crystal & symmetry & case & experimental value & theory & result \\
\hline
hexagonal hafnium diboride & - & - & a = 3.141 Å (hexagonal) & HSE06+D3 & lattice parameter a 3.105 Å; unit-cell edge length c 3.437 Å \\
YCd4O(BO3)3 & Cm & on the r2SCAN structure & - & an optimally tuned hybrid with spin-orbit coupling & calculated minimum vertical gap between the valence and conduction bands 4.80 eV \\
tetragonal Na2MnGe2Se6 & I4/mcm & at the r2SCAN+rVV10 geometry & optical gap = 1.93 eV (an indirect gap, at an unstated temperature, by UV-vis-NIR spectroscopy) & B3LYP & calculated energy band gap 2.62 eV \\
cubic CoPt3 & Pm-3m & - & volume = 14.06 Å³/atom (diffraction) & optB88-vdW & V/N 14.7 Å3/atom \\